DFT results

Task: estimate the r2SCAN result for rhombohedral AsAuNSb [No. 160] (under an applied pressure of 3 GPa).
Answer: atomic volume 20.5 A^3/atom

Q: What does HSE06@PBE give for monoclinic GeO₈Si₂Zr [No. 12]?
A: The computed Eg (direct) is 5.165 eV.

Task: estimate the PBEsol result for ferroelectric lithium tantalate (+2% [11-20] uniaxial strain, lateral dimensions fixed).
Answer: ⟨dNN⟩ 1.952 Å, shortest center-to-vertex distance in the O coordination polyhedron 1.920 Å and distance from O to its farthest first-shell neighbor 2.317 Å

Task: estimate the revPBE result for B2 nickel monoaluminide.
Answer: D(E) averaged from about 0.2 eV below to about 0.2 eV above EF 0.440 states/eV per atom and Fermi velocity averaged over the Fermi surface 7.049 10⁵ m/s

Task: estimate the PET-OMat-S (machine-learned potential) result for a sheet of LuNbSe₄ (+1.5% in-plane uniaxial strain perpendicular to the shortest lattice vector, other dimensions fixed).
Answer: strain energy Es 1.506 meV/atom and uniaxial stress as force per unit width (positive for tension) 0.770 N/m

Q: What does LDA give for cubic strontium titanate (-4.5% uniaxial strain parallel to [111])?
A: The unit-cell edge length a is 3.836 Å, the density is 5.409 g/cm3, the ⟨dNN⟩ is 2.067 Å, the shortest center-to-vertex distance in the O coordination polyhedron is 1.918 Å, the distance from O to its farthest first-shell neighbor is 1.918 Å and the ⟨ε⊥⟩ is 1.212 %.
Experiment gives unstrained SrTiO3 (Pm-3m) a density of 5.12 g/cm³ (293 K). Experiment gives unstrained SrTiO3 (cubic perovskite, Pm-3m) a = 3.905 Å (bulk).

Q: What does LDA give for tetragonal copper indium telluride [No. 123]?
A: The D(E) averaged from about 0.2 eV below to about 0.2 eV above EF is 0.516 states/eV per atom and the Fermi velocity averaged over the Fermi surface is 6.900 10⁵ m/s.

Task: estimate the GFN1-xTB (tight binding) result for a sheet of MoS₄W.
Answer: average in-plane Young's modulus Y2D 95.42 N/m

Task: estimate the SCAN result for orthorhombic disilicon dinitride oxide [No. 36] (+2% uniaxial strain parallel to [100]).
Answer: electron band mass 0.45 mₑ

Task: estimate the LDA result for NbMnCoAl [F-43m] (remark: doubtful: it includes the strain energy of another functional's geometry).
Answer: E_form -0.37 eV/atom

Task: estimate the PBEsol result for KSrCO3F [P-6m2].
Answer: unit-cell edge length a 5.238 Å, c 4.695 Å, density 3.063 g/cm3, ⟨dNN⟩ 1.829 Å, shortest center-to-vertex distance in the O coordination polyhedron 1.298 Å and distance from O to its farthest first-shell neighbor 1.298 Å
In experiments on it, a = 5.26, c = 4.696 Å.

Q: What does LDA give for rhombohedral sodium bismuth sulfide [No. 166] (ε_biax = +1.5% in the (0001) plane)?
A: The strain energy Es is 3.145 meV/atom and the mean in-plane stress (negative in compression) is 1.436 GPa.

Q: What does r2SCAN give for tetragonal N₃TaZr₂ [No. 139] (+4.5% uniaxial strain parallel to [100]) (remark: doubtful)?
A: The strain energy Es is 20.31 meV/atom.

Q: What does LDA give for rhombohedral Nb₆Zn₇ [No. 166] (under biaxial strain of -4.5% in the (0001) plane, other dimensions fixed)?
A: The D(E) averaged from about 0.4 eV below to about 0.4 eV above EF is 0.610 states/eV per atom and the mean in-plane stress (negative in compression) is -23.71 GPa.

Task: estimate the rev-vdW-DF2 result for monoclinic MoTe₄W [No. 12] (+0.75% uniaxial strain parallel to [010]).
Answer: distance from W to its farthest first-shell neighbor 2.740 Å and ⟨ε⊥⟩ -0.151 %

Task: estimate the r2SCAN result for MgAuP [P-62m].
Answer: computed Eg 0.00 eV

Q: What does PBEsol give for monoclinic AlGaInSb₃ [No. 8] (input geometry with Cm symmetry, configuration 2)?
A: The density is 5.198 g/cm3, the ⟨dNN⟩ is 2.679 Å, the unit-cell edge length a is 14.68 Å, the b-axis lattice constant is 4.431 Å, the c is 6.263 Å and the angle between the a and c axes of the conventional cell is 115.2 °.

Q: What does r2SCAN give for tetragonal AgNb [No. 129] (ε_biax = +0.5% in the (001) plane)?
A: The out-of-plane strain ε⊥ for the (001) orientation is -0.525 %.

Q: What does MACE-MPA-0 (machine-learned potential) give for Cd3Ga2SnO8 [Cm]?
A: The bulk modulus is 131 GPa.

Q: What does PBE give for Dy2Co7BC2 [P6/mmm]?
A: The E_form is -0.25 eV/atom.

Task: estimate the PBE result for SnC3O8 [P3m1].
Answer: density 2.191 g/cm3, ⟨dNN⟩ 1.369 Å, unit-cell edge length a 4.726 Å, c 11.08 Å and mean bond length between the C site and its 4 nearest neighbours 1.632 Å

Q: What does PBEsol give for AlScTa2O8 [P2] (at 12 GPa)?
A: The atomic volume is 10.2 A^3/atom.

Task: estimate the PBEsol result for monoclinic GaPRu₂ [No. 4] (-3% uniaxial strain parallel to [001]).
Answer: computed Eg 0.00 eV

Q: What does PET-OMat-S+D3(BJ) (machine-learned potential) give for SnMoS4 [P-6m2] (+1.5% uniaxial strain along [0001])?
A: The atomic volume is 19.9 A^3/atom.

Q: What does PBE give for tetragonal Cd₃S₂Se [No. 139] (remark: doubtful)?
A: The D(E) averaged from about 0.2 eV below to about 0.2 eV above EF is 0.073 states/eV per atom.

Task: estimate the r2SCAN result for KNa2CuO2 [I4mm].
Answer: E_form -1.23 eV/atom

Task: estimate the PET-OMat-S (machine-learned potential) result for Sc2MoN2O2 [P-6m2] (remark: without LO-TO splitting).
Answer: highest optical phonon frequency at Γ 642 1/cm

Task: estimate the RPBE result for cubic lanthanum manganite.
Answer: net spin moment 0.73 μ_B/atom

Q: What does TPSS give for orthorhombic Cr₂NbSi₆ [No. 21]?
A: The D(E) averaged from about 0.2 eV below to about 0.2 eV above EF is 0.445 states/eV per atom.

Task: estimate the rVV10 result for TiNbN2 [P4/mmm].
Answer: atomic volume 10.5 A^3/atom

Task: estimate the PET-OMat-S (machine-learned potential) result for hexagonal AsHgK [No. 186].
Answer: E_form -0.29 eV/atom

Q: What does PBEsol+D3(BJ) give for orthorhombic AuPb₄ [No. 68] (with the lattice vectors of AuSn₄)?
A: The D(E) averaged from about 0.2 eV below to about 0.2 eV above EF is 0.463 states/eV per atom.